Benchmark for Ho7FeI12 (R-3)

### Volume
| source | value | notes |
|---|---|---|
| expt. | 35.89 Å³/atom | 293 K, diffraction |
| r²SCAN+rVV10 | 35.63 Å³/atom | calculated |

### Density
| source | value | notes |
|---|---|---|
| expt. | 6.323 g/cm³ | single crystal, 293 K, X-ray density, single-crystal X-ray diffraction |
| r²SCAN+rVV10 | 6.37 g/cm³ | calculated |